DFT results

1. willemite-II Si3N4 (space group I-43d), B substituting for Si, 1 in 12: PBE unit-cell edge length a 6.433 angstrom, mean distance between the dopant and its 4 nearest neighbours 1.614 angstrom, volume change per atom -2.546 %
2. orthorhombic BaTiO3: PBEsol unit-cell edge length a 3.961 angstrom, b-axis length 5.684 angstrom, c-axis lattice parameter 5.706 angstrom; vs observed: a = 3.99, b = 5.669, c = 5.682 Å (diffraction, on the paper's own axes)
3. tetragonal Fe2CoNi (space group P4/mmm, No. 123), gallium substituting for cobalt, 25% Ga substitution: PBEsol unit-cell edge length a 3.515 angstrom, c-axis lattice parameter 3.523 angstrom, mean distance between the dopant and its 12 nearest neighbours 2.512 angstrom, volume change per atom 0.914 %
4. SnGeS4, 2D slab: PBEsol unit-cell edge length a 3.519 angstrom, b-axis length 6.114 angstrom, mean nearest-neighbour (NN) spacing 2.446 angstrom, thickness between the outermost atoms 2.901 angstrom, avg. distance from S to its 3 NNs 2.489 angstrom
5. ThCr2Si2-type BaPd2As2, potassium substituting for barium, 1 of 5 replaced: r2SCAN unit-cell edge length a 4.481 angstrom, c-axis lattice parameter 10.55 angstrom, mean distance between the dopant and its 18 nearest neighbours 3.515 angstrom, volume change per atom -0.459 %
6. hexagonal Sc5Al3N8 (space group P-6m2, No. 187), carbon substituting for nitrogen (site 1 of 5), 12.5% C substitution: r2SCAN unit-cell edge length a 3.612 angstrom, c-axis lattice parameter 17.57 angstrom, mean distance between the dopant and its 5 nearest neighbours 2.147 angstrom, volume change per atom 1.714 %
7. orthorhombic HfGeO4 (space group Cmmm, No. 65), ε_biaxial = -0.8%, strain plane (010) in the ordered-cell basis: PBEsol unit-cell edge length a 6.447 angstrom, b-axis length 6.638 angstrom, c-axis lattice parameter 3.019 angstrom
8. monoclinic PdNiSi2 (space group P2_1/m, No. 11), arsenic substituting for silicon (6-fold site), 1 of 16 replaced: PBE unit-cell edge length a 5.403 angstrom, b-axis length 3.461 angstrom, c-axis lattice parameter 5.916 angstrom, mean distance between the dopant and its 6 nearest neighbours 2.479 angstrom, volume change per atom 1.032 %
9. orthorhombic Pd4ZnAl (space group Pmn2_1, No. 31): PBEsol unit-cell edge length a 4.069 angstrom, b-axis length 5.368 angstrom, c-axis lattice parameter 7.739 angstrom, density ρ 10.18 g/cm³, mean nearest-neighbour (NN) spacing 2.550 angstrom, shortest interatomic distance 2.543 angstrom
10. zinc-blende ZnSe: PBE unit-cell edge length a 5.736 angstrom, density ρ 5.081 g/cm³, mean nearest-neighbour (NN) spacing 2.484 angstrom, avg. distance from Zn to its 4 NNs 2.484 angstrom; vs observed: a = 5.668 Å (cubic, 300 K), density = 5.263 g/cm³
11. tetragonal SrCaTi2O6 (space group I-42m, No. 121): PBEsol unit-cell edge length a 5.413 angstrom, c-axis lattice parameter 7.814 angstrom
12. TiTaSi4 (space group P21/m): LDA unit-cell edge length a 6.992 angstrom, b-axis length 3.557 angstrom, c-axis lattice parameter 7.019 angstrom, density ρ 6.704 g/cm³, mean nearest-neighbour (NN) spacing 2.485 angstrom, β (conventional cell) 104.5 °
13. TaVO5 (space group Pmn21): PBE unit-cell edge length a 3.749 angstrom, b-axis length 3.967 angstrom, c-axis lattice parameter 12.46 angstrom, density ρ 5.587 g/cm³, mean nearest-neighbour (NN) spacing 1.786 angstrom, shortest interatomic distance 1.598 angstrom
14. tetragonal Sr2HfTiO6 (space group P4/mmm, No. 123): PBE unit-cell edge length a 5.714 angstrom, c-axis lattice parameter 4.076 angstrom, density ρ 6.210 g/cm³, mean nearest-neighbour (NN) spacing 2.164 angstrom, avg. distance from Hf to its 6 NNs 2.064 angstrom
15. monoclinic Mo2S3Se (space group Cm, No. 8): PBE+D3(BJ) unit-cell edge length a 25.11 angstrom, b-axis length 3.179 angstrom, c-axis lattice parameter 5.501 angstrom, density ρ 5.686 g/cm³, mean nearest-neighbour (NN) spacing 2.419 angstrom, β (conventional cell) 102.6 °
16. Ga4Sb3P (space group P-43m), Pb substituting for Ga, 1 in 16: r2SCAN unit-cell edge length a 6.015 angstrom, mean distance between the dopant and its 4 nearest neighbours 2.860 angstrom, volume change per atom 2.669 %
17. orthorhombic Mo3WS8 (space group Imm2, No. 44), bismuth substituting for molybdenum (site 2 of 2), 1 of 6 replaced: rVV10 unit-cell edge length a 3.324 angstrom, b-axis length 24.51 angstrom, c-axis lattice parameter 5.759 angstrom, mean distance between the dopant and its 6 nearest neighbours 2.658 angstrom, volume change per atom 5.332 %
18. IrPtSi2 (space group P21/m), Ga substituting for Si (6-fold site), 6.25% Ga: PBE unit-cell edge length a 5.493 angstrom, b-axis length 3.557 angstrom, c-axis lattice parameter 6.141 angstrom, mean distance between the dopant and its 6 nearest neighbours 2.577 angstrom, volume change per atom 0.492 %
19. WMoS2Se2 (space group Cm): PBE+D3(BJ) unit-cell edge length a 12.62 angstrom, b-axis length 3.222 angstrom, c-axis lattice parameter 5.573 angstrom, density ρ 7.449 g/cm³, mean nearest-neighbour (NN) spacing 2.442 angstrom, β (conventional cell) 99.26 °
20. monoclinic Ta3Mo2C5 (space group C2/m, No. 12), niobium substituting for tantalum (site 1 of 2), 1 of 9 replaced: PBEsol (remark: doubtful: the cells may differ in a second way, such as a distortion that only some of them made, so their differences needn't come from the stated change) unit-cell edge length a 10.35 angstrom, b-axis length 3.115 angstrom, c-axis lattice parameter 7.665 angstrom, mean distance between the dopant and its 6 nearest neighbours 2.226 angstrom, volume change per atom 0.010 %
21. orthorhombic NiAuSn8 (space group C222, No. 21): PBE unit-cell edge length a 6.520 angstrom, b-axis length 11.64 angstrom, c-axis lattice parameter 6.558 angstrom, density ρ 8.041 g/cm³, mean nearest-neighbour (NN) spacing 2.757 angstrom, shortest interatomic distance 2.740 angstrom
22. tetragonal TiSnO4 (space group I-4m2, No. 119), tantalum substituting for tin, 1 of 5 replaced: PBE unit-cell edge length a 3.898 angstrom, c-axis lattice parameter 10.29 angstrom, mean distance between the dopant and its 6 nearest neighbours 1.994 angstrom, volume change per atom -0.379 %
23. hexagonal RbAu5 (space group P6/mmm, No. 191): r2SCAN (remark: doubtful: the k-mesh, or the interpolation on it, may be too coarse) unit-cell edge length a 5.898 angstrom, c-axis lattice parameter 4.407 angstrom, density ρ 13.39 g/cm³, mean nearest-neighbour (NN) spacing 2.888 angstrom, avg. distance from Rb to its 18 NNs 3.589 angstrom; vs observed: a = 5.76, c = 4.448 Å (diffraction)
24. monoclinic HfSiO4 (space group P2_1/c, No. 14): PBE unit-cell edge length a 5.370 angstrom, b-axis length 4.610 angstrom, c-axis lattice parameter 5.356 angstrom, density ρ 7.258 g/cm³, mean nearest-neighbour (NN) spacing 1.847 angstrom, β (conventional cell) 111.0 °; vs observed: HfSiO4 (phase not stated): density = 6.97 g/cm³